Computed values

rigid-ion Morse (force field) predicts that BaSrTi2O6 (space group R3m) (-0.75% biaxial strain in the (0001) plane) (remark: doubtful) has a volume of 12.3 Å^3/atom.
PBEsol+D3(BJ) predicts that NaLiSiH6 (space group F-43m) (+1% uniaxial strain along [111]) has a volume of 9.1 Å^3/atom.
PET-OMat-S (machine-learned potential) predicts that F6NbZr (space group No. 225) has a volume of 19.2 Å^3/atom.
r²SCAN gives NbP2Ta (space group No. 156) a volume of 19.7 Å^3/atom.
r²SCAN gives C3Ta2Zr (space group No. 11) (+0.5% uniaxial strain along [001]) a volume of 11.7 Å^3/atom.
GFN1-xTB (tight binding) gives CGe3 (space group No. 156) (-0.8% uniaxial strain along [11-20]) a volume of 18.3 Å^3/atom.
When CaSi2 (P-3m1) is measured, the volume is 22.25 Å³/atom (diffraction). PET-OMAD-S (machine-learned potential) predicts that AlB2-type calcium disilicide (space group No. 191) has a volume of 19.8 Å^3/atom.
In the lab, unstrained MoB (I41/amd) shows a volume of 10.23 Å³/atom (diffraction). PET-OMAD-S (machine-learned potential) gives tetragonal molybdenum monoboride (-0.8% biaxial strain in the (001) plane) a volume of 10.1 Å^3/atom.
PET-OMAD-S (machine-learned potential) gives ZrTa2TiSi4 (space group Pmm2) (remark: doubtful: it relaxed to a cell whose proportions differ from the given one's by over 8%) a volume of 16.0 Å^3/atom.
GGA-PBE gives Cd2HfO6Ti (space group No. 146) a volume of 12.9 Å^3/atom.
PET-MAD-S 1.6 (machine-learned potential) predicts that AlLuNiRe (space group No. 216) (+3.6% biaxial strain in the (001) plane) has a volume of 16.2 Å^3/atom.
r²SCAN+D3(BJ) gives CdNaSb (space group No. 62) a volume of 26.2 Å^3/atom.
GGA-PBE gives AuCs2I6Tl (space group No. 123) (at 8 GPa) a volume of 35.3 Å^3/atom.
Experimentally, Lu2MnS4 (Fd-3m) has a volume of 23.26 Å³/atom (diffraction). GGA-PBEsol gives Lu2MnS4 (space group No. 227) a volume of 22.2 Å^3/atom.
GGA-PBE gives As3HfSeZr (space group No. 99) (+1% biaxial strain in the (110) plane) a volume of 19.8 Å^3/atom.
r²SCAN gives NbMo3C2N2 (space group P3m1) (+3.6% biaxial strain in the (0001) plane) a volume of 11.0 Å^3/atom.